DFT results

formula, symmetry, method, volume [Å³/atom], experimental value
LiSc2NbN4, "Fmm2, orthorhombic", HSE06, 11, -
Pb3ZnSSe3, Amm2, r2SCAN, 28, -
alpha-CdP2, -, SevenNet-l3i5 (machine-learned potential), 24, volume 23.07 Å³/atom (diffraction)
Sc4Co6InGa, P-3m1, SOGGA, 14, -